DFT results

| Compound | Symmetry | Case | Theory | Remark | Result | observed |
|---|---|---|---|---|---|---|
| Zn2PBr | P3m1, trigonal | - | r2SCAN | - | volume 24.0 Å³ per atom | - |
| ordered Li2S0.5Se0.5 | R-3m, rhombohedral | - | PBE | - | lattice constant a 4.141 Å; lattice constant c 20.27 Å | - |
| WTaN2 | Pmm2, orthorhombic | neutral Ta monovacancy, 32-atom cell, from the pure elements | PET-MAD-S 1.6 (machine-learned potential) | - | formation energy -0.44 eV | - |
| ordered Mg0.25Zn0.75O | P3m1, trigonal | - | PBEsol | - | formation energy -1.80 eV per atom | - |
| ordered W0.25Mo0.75Se2 | Pmm2, orthorhombic | neutral Se monovacancy (site 3 of 4), 24-atom cell, from the pure elements | r2SCAN | doubtful: it includes the strain energy of another functional's geometry | formation energy 2.86 eV | - |
| In2Ga2SbP3 | Fmm2 | - | SCAN | doubtful: it includes the strain energy of another functional's geometry | formation energy -0.28 eV per atom | - |
| SiGe | C2/c | (001) surface, 9.6 Å film, hydrogen-capped | r2SCAN+rVV10 | - | ionization potential 4.50 eV | - |
| copper (110) | - | 3.8 Å film | revPBE | - | work function 3.93 eV | work function = 4.48 eV (single crystal, (110) face, photoelectric yield) |
| MoHfO5 (010) | Cm, monoclinic | 5.7 Å film | HSE06@PBE | - | electron affinity 3.92 eV | - |
| TiWSi2 | P-6m2, hexagonal | Mn incorporated on the W sublattice, 1 in 9 | PBE | - | substitution energy -0.39 eV | - |
| chalcopyrite CuInSe2 | I-42d | Ti substituting for In, 25% Ti | PBEsol | - | net spin moment of the cell 0.958 μB; largest spin moment on one atom 0.661 μB | - |
| rock-salt indium mononitride (001) | Fm-3m, cubic | 20.9 Å film | PBE | doubtful | density of states within about 0.2 eV of the Fermi level 0.042 states/eV per atom | - |
| ordered Si0.5Sn0.5 (10-10) | P6_3mc, hexagonal | 3.7 Å film, hydrogen-capped | HSE06@PBE | - | calculated smallest direct gap 2.120 eV | - |
| rock-salt hafnium(IV) carbide | - | - | PET-MAD-S 1.6 (machine-learned potential) | - | bulk modulus 220 GPa | bulk modulus = 242 GPa (room-temperature experiment of Brown et al. 1966) |
| ordered Hf0.5Ti0.5C (10-10) | R-3m, rhombohedral | 3.7 Å film | PBEsol | - | electron affinity 3.58 eV | - |
| AuTlP2 (11-20) | R3m, rhombohedral | 6.1 Å film | PBE+D3 | - | work function 4.67 eV | - |
| Zr2Nb2HfN5 | Cm, monoclinic | - | SevenNet-0 (machine-learned potential) | - | formation energy -1.46 eV per atom | - |
| Ti3Si3N8 | P-6, hexagonal | Al incorporated on the Ti sublattice, 1 in 6 | LDA | doubtful | net spin moment of the cell 0.000 μB; largest spin moment on one atom 0.000 μB | - |
| Zn5MgO6 | R3, rhombohedral | neutral Zn monovacancy (site 2 of 3), 24-atom cell, from the pure elements | MACE-MPA-0 (machine-learned potential) | - | formation energy 4.79 eV | - |
| HfTi7N4 | Amm2 | P substituting for N (site 1 of 3), 1 in 8 | PBEsol | - | substitution energy 2.68 eV | - |
| iridium ditelluride (010) | C2/m, monoclinic | 4.0 Å film | r2SCAN | - | calculated band gap 0.00 eV | bulk IrTe2 (C2/m): band gap = 0 eV (a metal, no gap) |
| ordered Ge0.75Si0.25O2 | C2/m, monoclinic | - | PBE | - | lattice constant a 8.825 Å; lattice constant b 5.712 Å; lattice constant c 4.428 Å; β of the conventional cell 90.22 ° | - |
| GaAl2Li3O6 | C2/m, monoclinic | - | revPBE | - | longitudinal speed of sound in a polycrystal 7.927 km/s; transverse speed of sound in a polycrystal 4.658 km/s; elastic Debye temperature 744.8 K | - |
| Nb3Ir | Pm-3n | neutral Ir-on-Nb antisite, 32-atom cell, Nb-rich | PBEsol | - | formation energy 1.71 eV | - |
| ordered HfGe0.5Si0.5O4 | I-4, tetragonal | neutral Si-on-Hf antisite defect (site 2 of 2), 24-atom cell | PBE | - | calculated widest gap near the Fermi level 2.706 eV; calculated gap between filled and empty levels 2.706 eV | - |
| marcasite-type iron diselenide | - | Mn incorporated on the Fe sublattice, 1 in 8 | PBE | doubtful | net spin moment of the cell 1 μB; largest spin moment on one atom 1.470 μB | - |
| dibarium stannate | - | (001) slab, about 13 Å thick, with Sr for the outermost Ba | r2SCAN | - | calculated smallest direct gap 3.515 eV | - |
| BiNbLi2O6 | R-3, rhombohedral | Ti incorporated on the Bi sublattice, 1 in 4 | PBE | - | mean distance from the doped site to its 6 nearest neighbours 2.013 Å; change in volume per atom -2.678 % | - |
| ordered AlAs0.75Sb0.25 | Pmm2, orthorhombic | Se incorporated on the Sb sublattice, 1 in 4 | TPSS | doubtful: it includes the strain energy of another functional's geometry | substitution energy -0.35 eV | - |
| CoRh | P-6m2, hexagonal | - | PBEsol | - | formation energy 0.07 eV per atom | - |
| niobium(II) oxide | Pm-3m, cubic | - | r2SCAN | - | formation energy -2.22 eV per atom | formation enthalpy = -419.7 kJ/mol (298 K, Kubaschewski thermochemical tables) |
| stishovite (silicon(IV) oxide) | - | (110) surface plane, 11.9 Å film | PBEsol | - | calculated band gap 3.98 eV | bulk SiO2 (P42/mnm): optical gap = 8.75 eV (single crystal, 290 K, optical absorption threshold) |